Formula & Space group & Theory & Remark & Result & experiment \\
\hline
Cs$_2$ThTeO$_6$ & Fm$\bar{3}$m, cubic & r²SCAN & - & density 7.45 g/cm3; formation energy with respect to competing phases 80 meV atom⁻¹; E$_{coh}$ per atom 4.91 eV atom⁻¹ & - \\
EuIr$_6$B$_4$ & P6/mmm, hexagonal & r²SCAN & - & maximum local moment m$_{max}$ 6.54 Bohr magnetons; μ_0M_s 0.00 T; magnitude of the spin polarization at the Fermi level 0.0 %; energetic preference for ferromagnetism over the lowest-lying alternative ordering -7 meV per magnetic atom & - \\
PdTa2S6 & C2/m & GGA-PBEsol & - & formation enthalpy -0.9 eV atom⁻¹ & - \\
MgZr$_2$N$_2$Se$_2$ & R$\bar{3}$m, rhombohedral & HSE & - & calculated minimum vertical gap between the valence and conduction bands 2.91 eV & - \\
NaBiGa$_2$O$_6$ & R3, rhombohedral & HSE & - & calculated band gap E$_g$ 1.8 eV & - \\
KIrCl2F4 & C2/c & r²SCAN & - & formation enthalpy -1.8 eV atom⁻¹ & - \\
Sc$_2$VW$_2$C$_5$ & P$\bar{6}$m2, hexagonal & r²SCAN & - & mean atomic volume 11 Å^3/atom & - \\
Cs$_2$Mn$_2$PN & P4mm, tetragonal & r²SCAN & - & calculated band gap E$_g$ 0.0 eV & - \\
ReNi$_4$ & I4/m, tetragonal & r²SCAN & - & mean atomic volume 11 Å^3/atom & - \\
SrPa$_2$O$_6$ & P$\bar{3}$1m, trigonal & HSE & - & calculated minimum vertical gap between the valence and conduction bands 5.42 eV & - \\
AcTiO$_3$ & R$\bar{3}$c, rhombohedral & r²SCAN & the magnetic order is undecided & total magnetic moment per atom 0.2 μB/atom & - \\
Cs2AgScI6 & Fm-3m & r²SCAN & - & density 4.70 g/cm3; formation energy with respect to competing phases 28 meV atom⁻¹; E$_{coh}$ per atom 2.95 eV atom⁻¹ & - \\
LiSrScTe3 & Cmcm & r2SCAN+rVV10 & - & density 5.10 g/cm3; E$_{coh}$ per atom 4.11 eV atom⁻¹ & - \\
CuCoO$_2$(OH)$_2$ & Pmc2$_1$, orthorhombic & r2SCAN+rVV10 & - & formation enthalpy -1.1 eV atom⁻¹ & - \\
KCu3Te2 & C2/m & r2SCAN+rVV10 & - & mean atomic volume 23 Å^3/atom & volume = 23.66 Å³/atom (diffraction) \\
CaMg$_3$CdTe$_5$ & R3m, rhombohedral & r²SCAN & - & density 3.98 g/cm3; formation energy with respect to competing phases 75 meV atom⁻¹; E$_{coh}$ per atom 3.02 eV atom⁻¹ & - \\